Computed values

When LaAsS (P4/nmm) is calculated with r²SCAN, the heat of formation is -1.86 eV atom⁻¹.
When AgHgBr₃ (Cc) is calculated with r²SCAN, the heat of formation is -0.49 eV atom⁻¹.
When LiBF4 (Cmcm) is calculated with r²SCAN, the heat of formation is -3.17 eV atom⁻¹. Experimentally, LiBF4 (P3121) has a formation enthalpy of -1839 kJ/mol (298 K, reaction calorimetry).
When Li7Rh (P63/mmc) is calculated with r²SCAN, the heat of formation is 0.00 eV atom⁻¹.
When Sc3AlO6 (Pna21) is calculated with HSE, the heat of formation is -3.48 eV atom⁻¹.
We ran GGA-PBE on Ta₅C₄ (I4/m) and found that its heat of formation is -0.61 eV atom⁻¹.
When Tl2TiO3 (Cmcm) is calculated with GGA-PBE, the heat of formation is -1.91 eV atom⁻¹.
We ran r²SCAN on Ba2HfMoO6 (P4/mmm) and found that its heat of formation is -3.12 eV atom⁻¹.